Computed values

With MS2, we obtain for the (010) surface plane of monoclinic Al6 As3 P2 Sb1 (Cm, No. 8) (18.1 Å film) an electron affinity (EA) of 4.4 eV.
With PBE, we obtain for monoclinic Co1 Nb3 Ni7 (Cm, No. 8) a ΔHf of -0.3 eV atom⁻¹.
Calculations on a neutral Mo vacancy in MoGaAs (Fmm2) (under +0.8% of biaxial strain in the (110) plane, 27-atom cell) with PBEsol yield an average DOS within approximately ±0.4 eV of the Fermi level of 0.295 states/eV per atom.
Calculations on orthorhombic Ta1 W6 (Fmmm, No. 69) with PBEsol yield a bulk modulus K of 306 GPa.
Calculations on the (001) surface plane of beta-manganese monoboride (8.2 Å film) with LDA yield an electron work function of 4.9 eV.
With WC, we obtain for the (010) surface of BaAg2SnS4 (I222) (7.1 Å film) an ionization energy of 5.8 eV.
With PBE, we obtain for tetragonal Ag1 Al1 Ni1 (I4mm, No. 107) a V/N of 14 Å3/atom.
With PBE, we obtain for a (100) film of WGeSi (about 8 Å thick, with Pd for the outermost Ge) an average DOS within approximately ±0.2 eV of the Fermi level of 0.699 states/eV per atom.
Calculations on TaWCN (Cm) with PBEsol yield an average DOS within approximately ±0.4 eV of the Fermi level of 0.107 states/eV per atom and a mixing energy relative to TaWN2 and TaWC2 in the Pmm2 structure of -179.4 meV/atom.
With PBEsol, we obtain for rock-salt tantalum carbide (Fm-3m, No. 225) a bulk modulus K of 346 GPa. As measured, it has a bulk modulus of 344 GPa (room-temperature experiment of Brown et al. 1966).
With PBEsol, we obtain for tetragonal Cd2 Mg1 Se4 Zn1 (I-4, No. 82) a crystallographic density Dx of 5.021 g/cm3, an average nearest-neighbor distance of 2.509 Å, an a-axis length of 5.931 Å, a c-axis length of 11.85 Å and a mean nearest-neighbour (NN) distance of selenium for a coordination number of 4 of 2.570 Å.
Calculations on wurtzite MgO (P63mc) with PBEsol yield an a-axis length of 3.301 Å, a c-axis length of 5.014 Å, a crystallographic density Dx of 2.829 g/cm3, an average nearest-neighbor distance of 1.974 Å and a minimum interatomic distance of 1.974 Å. In the lab, MgO (periclase, Fm-3m) shows a density of 3.6 g/cm³ (298 K).